Computed values

AgCsF$_{5}$ (#129); r²SCAN; volume per atom 19 Å3/atom
Tl3Hf2O4F3 (I4/mmm); HSE06; computed energy gap 3.7 eV
α-trimagnesium diantimonide; PBE; volume per atom 27 Å3/atom [expt.: volume 26.18 Å³/atom (diffraction)]
Pt$_{3}$Ni$_{2}$O$_{8}$ (#166); r²SCAN; mass density 8.88 g/cm3; energy above the convex hull of competing phases 66 meV atom⁻¹; atomisation energy per atom 4.51 eV/atom
NiLi$_{2}$O$_{3}$ (#71); r²SCAN (remark: the magnetic order is undecided); maximum local magnetic moment 0.33 μB; saturation magnetic polarisation J$_{s}$ 0.00 T; absolute value of the spin polarization at E$_{F}$ 0.0 %; FM stabilisation energy against the most favourable competing order -1 meV per magnetic atom
IrRuAs$_{3}$S (#2); r²SCAN; mass density 8.96 g/cm3; energy above the convex hull of competing phases 37 meV atom⁻¹; atomisation energy per atom 4.70 eV/atom
Zr4Zn3Ga11 (Pmmm); PBE; formation energy per atom -0.4 eV/atom
PbSrLi$_{2}$ (#225); r2SCAN+rVV10; computed energy gap 0.0 eV
K2BeF4 (Fd-3m); r2SCAN+rVV10; volume per atom 14 Å3/atom [expt.: K2BeF4 (Pnma): volume 14.41 Å³/atom (diffraction)]
Mo$_{3}$CsO$_{9}$ (#12); r2SCAN+U; mass density 4.63 g/cm3; energy above the convex hull of competing phases 17 meV atom⁻¹
PbZr$_{2}$N (#194); r²SCAN; volume per atom 18 Å3/atom
Fe$_{4}$LiS$_{5}$ (#13); r²SCAN; volume per atom 20 Å3/atom